Computed values

crystal  symmetry  system  measured  functional  remark  net moment [μB per atom]
CsCoS2  Immm, orthorhombic  -  -  BEEF-vdW  -  0.6
Fe5Ge  Cmmm, orthorhombic  -  -  TM  -  2.0
LaEr2Ga  P4/mmm, tetragonal  -  -  r²SCAN  -  1.4
MnIn  P6/mmm  +2% uniaxial strain along [11-20]  -  LDA  -  1.5
BaCrF6  R-3m, rhombohedral  +1% biaxial strain in the (0001) plane, other dimensions held  -  r²SCAN  -  0.2
Gd2Co2Si5Ge  Amm2, orthorhombic  -  -  GGA-PBEsol  -  1.4
vanadium disulfide  R3m, rhombohedral  -3.6% uniaxial strain along [1-100]  -  HSE06+D3(BJ)  -  0.3
BaCuF4  P4/mbm, tetragonal  -  -  MVS  -  0.2
Ba2OsBiO6  R-3  +0.75% uniaxial strain along [1-100]  -  rev-vdW-DF2  not the ground state  0.3
MnFeNiGa  F-43m, cubic  at 2.5 GPa  MnFeNiGa (F-43m) at ambient pressure: saturation moment per atom = 0.8625 μB (5 K, SQUID magnetometry)  LDA  -  1.0
V4TiO8  C2/m  -  -  GGA-PBEsol  not the ground state  0.6
Sr3FeCu2O6  C2/m, monoclinic  -  -  LDA  -  0.3